Compound  Space group  System  Functional  Remark  Magnetic moment per atom [μB/atom]  expt.
LiCo₆Bi₄  P6̄m2, No. 187  -  DFT-PBEsol  -  0.39  -
MnFeNi₆  P4/mmm, No. 123  -1% (001) biaxial strain  DFT-PBEsol  -  1.19  -
Mn₃ZnC  Pm3̄m, No. 221  alternating spin-up and spin-down (111) planes  DFT-PBE  -  0.00  Mn3ZnC (cubic perovskite, Pm-3m): saturation moment per atom = 0.942 μB (ferromagnetic cubic phase, extrapolated from 231 K)
VS₂  Pa3̄, No. 205  -  DFT-r2SCAN  -  1.00  -
ReFePdNi₅  P4/mmm, No. 123  -  PW91  -  0.56  -
Ni₂Cu₃  R3̄m, No. 166  -  DFT-r2SCAN  doubtful  0.12  -
Ni  -  -  DFT-PBE  -  0.64  saturation moment per atom = 0.604 μB (fcc)
NaFeO₂  C2/m, No. 12  +1% (100) biaxial strain  LDA+U  -  0.00  unstrained NaFeO2 (R-3m): saturation moment per atom = 1.25 μB (in a saturating field, pulsed-field magnetization to 25 T)
Mn₃InC  Pm3̄m, No. 221  -  revPBE  -  1.25  -
K₂Nb₄Cr₂O₁₃  C2/m, No. 12  -  DFT-r2SCAN  -  0.00  -
NiCr2Se4  Fd-3m  -  DFT-PBEsol  doubtful  0.63  -
HfTaNbVO₈  Cmm2, No. 35  -  DFT-PBE  -  0.25  -
AgCrSeTe  R3m, No. 160  external pressure of 8 GPa  DFT-r2SCAN  -  0.75  -
CdMnSe₂  Cm, No. 8  -  PBEsol0  -  0.00  -
Mn₃Co₃S₈  R3̄m, No. 166  -  BLYP  -  0.43  -
Eu₆AgIn  P6̄m2, No. 187  -  DFT-r2SCAN  -  5.74  -
Fe₂CoPd  P4/mmm, No. 123  -  WC  -  1.89  -
MnBr2  -  sheet  DFT (LDA)  not the ground state  1.67  -
La₂CoTiO₆  P4/mmm, No. 123  -  PW91+U  -  0.27  -
Sr3Ru2O7  I4/mmm  -0.75% biaxial strain in the (100) plane  DFT-PBE  -  0.33  -
L10 NiFe  -  -1.2% (001) biaxial strain  DFT-PBEsol  -  1.55  unstrained Fe0.5Ni0.5 (alloy, Fm-3m): saturation moment per atom = 1.69 μB (experimental value quoted from Swartzendruber et al.)
CrN  I4/mmm, No. 139  -3% (001) biaxial strain  DFT-PBEsol  -  0.00  -
Mn₂CoNi  Pmmm, No. 47  biaxially strained by +2.25% in the (100) plane, cell otherwise fixed  DFT-PBE  -  0.31  -
ScBi₂FeO₆  R3, No. 146  +3% (0001) biaxial strain  DFT-PBE  -  0.50  -
V₄Ni₄SnSi₃  P4̄3m, No. 215  -  DFT (LDA)  -  0.30  -
CsMn₂P₂  I4/mmm, No. 139  -2.25% (110) biaxial strain  DFT-PBE  -  0.73  -
EuCd₃Zn₈  I4₁/amd, No. 141  -  PBE+U  -  0.00  -
CdCuO₂  R3m, No. 160  -  optB86b-vdW  -  0.00  -
InVSe₄  Cmmm, No. 65  external pressure of 5 GPa  revPBE  -  0.10  -
MnZnSb2O7  C2  +0.8% uniaxial strain along [010]  DFT (LDA)  -  0.45  -
VReS2Se2  P-6m2  -  rev-vdW-DF2  -  0.13  -
Tl2OsCl3Br3  Fmm2  +3.6% biaxial strain in the (001) plane  DFT-PBE  -  0.22  -